DFT results

chalcopyrite AgGaS₂ / r2SCAN+D4 / formation enthalpy: -0.64 eV per atom; vs expt.: formation enthalpy -302.8 kJ/mol, or -0.7846 eV/atom (298 K, EMF)
rock salt RbF [Fm3̄m] / HSE06+D3 / computed energy band gap: 7.77 eV; vs expt.: band gap 10.4 eV
NdB₆ [Pm3̄m] / PBE0 (remark: 4f levels left out) / computed energy band gap: 0.00 eV
Tl₄CdI₆ [P4/mnc] / PBE0 / formation enthalpy: -0.75 eV per atom
CsCl-type CsAu [Pm3̄m] / r2SCAN-L / formation enthalpy: -0.44 eV per atom
CsGeI3 [R3m], on the r2SCAN+rVV10 structure / LC-ωPBE / computed energy band gap: 4.85 eV; vs expt.: band gap 1.63 eV
OsO₄ [C2/c] / r2SCAN+rVV10 / cohesive energy: 5.02 eV per atom
KIn(TeO3)2 [Pnma], on the r2SCAN structure / HSE06 / computed energy band gap: 4.12 eV
C14 TiCr₂ / HSE06 / V/N: 16.5 A^3/atom; vs expt.: volume 14.05 Å³/atom (diffraction)
Bi12GeO20 [I23] / PBEsol / high-frequency dielectric constant ε∞: 6.49
B20 CrSi / revPBE / net magnetization: 0.28 μB per atom
Hf3Si2 [P4/mbm] / SCAN / lattice parameter along the a axis: 6.977 Å / c-axis lattice parameter: 3.618 Å; vs expt.: a = 7 Å (U3Si2 type)
rhombohedral Sb2Te3 [R-3m] / PBEsol / lattice parameter along the a axis: 4.269 Å / c-axis lattice parameter: 29.930 Å; vs expt.: a = 4.25, c = 30.3 Å (tetradymite, 298 K)
BaLa₂In₂S₇ [Pbam] / revPBE+D3 / lattice parameter along the a axis: 11.493 Å / b-axis lattice constant: 12.264 Å / c-axis lattice parameter: 4.045 Å
Ba2CuTeO6 [C2/m] / vdW-DF3-opt2 (remark: without LO-TO splitting) / highest-frequency Γ mode without LO–TO splitting: 642 cm^-1
H₃PO₄ [P2₁/c] / BEEF-vdW / lattice parameter along the a axis: 5.896 Å / b-axis lattice constant: 4.967 Å / c-axis lattice parameter: 12.041 Å / angle between the a and c axes: 95.00 °